Simulation summary

Compound, Space group, Case, Theory, Remark, Result, experimental value
tetragonal CrSn2O6, #136, -1.6% axial strain in the [110] direction, hybrid DFT (HSE06), -, maximum local spin moment 2.061 μ_B, -
cubic ErZrCo2, #225, under biaxial strain of +3% in the (110) plane, DFT (PBEsol), -, maximum local spin moment 2.601 μ_B; ⟨σ_∥⟩ (tension positive) 4.874 GPa, -
monoclinic MnPdSeS3, #8, "+1.6% [010] uniaxial strain, lateral dimensions fixed", M06-SX, -, maximum local spin moment 3.780 μ_B, -
orthorhombic Cd3MnS3Se, #38, under biaxial strain of -1% in the (001) plane, hybrid DFT (HSE06), -, maximum local spin moment 4.475 μ_B, -
tetragonal Fe3GaCd2, #123, -, DFT (r2SCAN), "doubtful: the cells may differ in a second way, such as a distortion that only some of them made, so their differences needn't come from the stated change", maximum local spin moment 3.007 μ_B; orbital part of the moment on the most strongly magnetic element 0.052 μ_B, -
tetragonal LaCu2O4, #88, -, DFT (r2SCAN), -, maximum local spin moment 0.343 μ_B, -
monoclinic C14H20CuF12N2O2, #13, at a pressure of 1.5 GPa, rev-vdW-DF2+U, -, maximum local spin moment 0.635 μ_B, -
triclinic CuS2O7, #2, -, GAM, -, maximum local spin moment 0.627 μ_B, -
tetragonal MnS, #136, -, r2SCANh, -, maximum local spin moment 4.216 μ_B, "MnS (α, Fm-3m): ordered moment = 5 μB (for Mn, low temperature, neutron diffraction)"
trirutile CuTa2O6, -, -, PBE0, -, maximum local spin moment 0.783 μ_B, -
triple perovskite Ba3NiNb2O9, -, -0.75% axial strain in the [11-20] direction, DFT (PBEsol), -, maximum local spin moment 1.558 μ_B; strain energy 0.576 meV atom⁻¹; uniaxial stress (tension positive) -1.666 GPa, "unstrained Ba3NiNb2O9 (P-3m1): ordered moment = 1.81 μB (for Ni, 2 K, neutron powder diffraction)"
tetragonal CoPt2Pd5, #139, -, DFT (r2SCAN), -, maximum local spin moment 2.349 μ_B, -
rhombohedral BaOsF6, #166, -, DFT-LDA, -, maximum local spin moment 1.534 μ_B, -
rhombohedral NaRhF6, #148, under biaxial strain of +1% in the (0001) plane, hybrid DFT (HSE06), -, maximum local spin moment 1.364 μ_B, -
CaMnO2, P4/mmm, spins up-down-up-down, hybrid DFT (HSE06), -, maximum local spin moment 3.422 μ_B, -
rhombohedral ZnMoF6, #148, -, hybrid DFT (HSE06), -, maximum local spin moment 1.738 μ_B, -
rhombohedral CrGaB2O6, #148, +0.75% axial strain in the [0001] direction, rSCAN, -, maximum local spin moment 2.741 μ_B, -
monoclinic RbCr5S8, #12, -, DFT (r2SCAN), -, maximum local spin moment 3.080 μ_B, -
tetragonal Cd4MnS4Se, #82, spins antiparallel between neighbouring (110) planes, DFT (PBEsol), -, maximum local spin moment 4.062 μ_B; total energy relative to the ferromagnetically initialized calculation -5.68 meV per Mn atom, -
rhombohedral Sc3FeO6, #148, -, HSE03, not the ground state, maximum local spin moment 4.223 μ_B, -
monoclinic Mn2Ag2AsS6, #5, -, hybrid DFT (HSE06), "doubtful: the cells may differ in a second way, such as a distortion that only some of them made, so their differences needn't come from the stated change", maximum local spin moment 3.689 μ_B, -
monoclinic MgMnMo2O8, #3, under biaxial strain of +1% in the (010) plane, SCAN0, -, maximum local spin moment 4.581 μ_B, -
tetragonal Ba2GdSbO6, #123, "P4/mmm configuration, 67% heteroatomic pairs", DD-r2SCANH, -, maximum local spin moment 6.789 μ_B, -
orthorhombic Cr2O3, #71, ↑↑↓ spin order, DFT (r2SCAN), -, maximum local spin moment 2.400 μ_B; E − E(FM start) -28.83 meV per Cr atom, "Cr2O3 (R-3c): ordered moment = 2.8 μB (for Cr, 4.2 K)"